| compound | space group | case | theory | calculated energy band gap [eV] | experiment |
|---|---|---|---|---|---|
| Au5Si | Amm2 | - | v2-sregTM | 0.0 | - |
| Ag3AuTe2 | I4132 | - | M08-SO | 2.6 | band gap 0.58 eV (cubic petzite, powder, 300 K, UV-Vis-NIR diffuse reflectance) |
| cobalt distannide | I4/mcm | -2.25% uniaxial strain along [001] | r²SCAN+rVV10 | 0.0 | - |
| Ge2Zn2SeTe3 | P3m1 | on the lattice of Sn2Zn2SeTe3 | HSE | 0.7 | - |
| MgAu5Zn2 | I4/mmm | - | WC | 0.0 | - |
| FePd3Pt5 | Imm2 | no spin | GGA-PBEsol | 0.0 | - |
| COS | R3m | +2% biaxial strain in the (10-10) plane | DD-r²SCANH | 8.7 | - |
| Ti3Au | P4/mmm | on the lattice of Zr3Au | PBEsol+DMFT | 0.0 | unstrained Ti3Au (A15, Pm-3n): band gap 0 eV (a metal, no gap) |